BaO4S (P6222); HSE06; strongest infrared line in HSE06: 1114 cm⁻¹; strength of the strongest infrared line in HSE06: 1348 km/mol per formula unit; strength per volume of all the infrared lines in HSE06: 29.34 km/mol per Å³; share of the strongest infrared line in the strength of all, in HSE06: 39 %; highest vibration at Γ, without the longitudinal shift, in HSE06: 1161 cm⁻¹; vs experimental value: BaO4S (Pnma): highest zone-centre phonon 1166 cm⁻¹ (295 K, Raman spectroscopy)
P4S10 (R3); HSE06+D3 (remark: with a line 93% as strong at 710 cm⁻¹); strongest infrared line in HSE06: 546 cm⁻¹
Ca2Si (Fm-3m); HSE06; strongest infrared line in HSE06: 225 cm⁻¹; strength of the strongest infrared line in HSE06: 1705 km/mol per formula unit; strength per volume of all the infrared lines in HSE06: 18.49 km/mol per Å³; share of the strongest infrared line in the strength of all, in HSE06: 100 %; highest vibration at Γ, without the longitudinal shift, in HSE06: 225 cm⁻¹